First-principles data

According to HSE06, Sr$_{2}$Bi$_{2}$O$_{5}$ (P2$_{1}$/c, #14) has a calculated largest gap near E$_{F}$ of 3.228 eV and a calculated energy separation between the highest filled and lowest empty states of 3.228 eV.
According to r2SCAN, VPt$_{4}$S$_{3}$Se$_{7}$ (Cm, #8) (remark: doubtful: it includes the strain energy of another functional's geometry) has a formation energy per atom of -0.50 eV/atom.
According to PBEsol, a Ti$_{6}$In$_{2}$N(111) slab (Fm-3m, #225) (9.5 Å film) has a density of states N(E) averaged over approximately E$_{F}$ ± 0.2 eV of 1.441 states/eV per atom.
According to r2SCAN, an As dopant on a P site ($\mathrm{As_{P}}$) (8-fold site) in Sr$_{2}$HgP$_{2}$ (Cmc2$_{1}$, #36) (1 in 12) has a ΔE$_{sub}$ of -0.17 eV.
According to r2SCAN, an ordered AlP$_{0.2}$Sb$_{0.8}$(100) slab (I-4, #82) (4.7 Å film) (remark: doubtful: it includes the strain energy of another functional's geometry) has an E$_{surf}$ of 0.96 J/m^2.
According to PBEsol, CsKNa$_{2}$TeSe (Pm, #6) has a V/N of 33.7 Å3/atom.
According to r2SCAN, CuPt$_{2}$NiAl$_{4}$ (Pmmm, #47) has a density of states N(E) averaged over approximately E$_{F}$ ± 0.4 eV of 0.283 states/eV per atom and a ΔH$_{mix}$ relative to Pt$_{3}$NiAl$_{4}$ (P4/mmm) and Cu$_{3}$NiAl$_{4}$ (P4/mmm) of -16.62 meV per atom.
According to r2SCAN, BaIrPtO$_{6}$ (P312, #149) has a net magnetization of 0.33 μ_B/atom.
At the HSE06 level, a neutral vacant Sb site ($\mathrm{Va_{Sb}}$) in YPd$_{2}$Sb (P6$_{3}$/mmc, #194) (32-atom cell) shows a density of states N(E) averaged over approximately E$_{F}$ ± 0.4 eV of 0.439 states/eV per atom.
At the LDA level, Al substituting for V in AlB2-type VB2 (P6/mmm) (1 in 8) (remark: doubtful: it includes the strain energy of another functional's geometry) shows a ΔE$_{sub}$ of 2.58 eV.
Experiment gives CdSe (P63mc) a volume of 28.05 Å³/atom (diffraction). At the PBEsol level, zinc-blende CdSe shows a V/N of 28.2 Å3/atom.
At the optPBE-vdW level, LaPdIn (P-62m) shows a density of states N(E) averaged over approximately E$_{F}$ ± 0.2 eV of 0.808 states/eV per atom.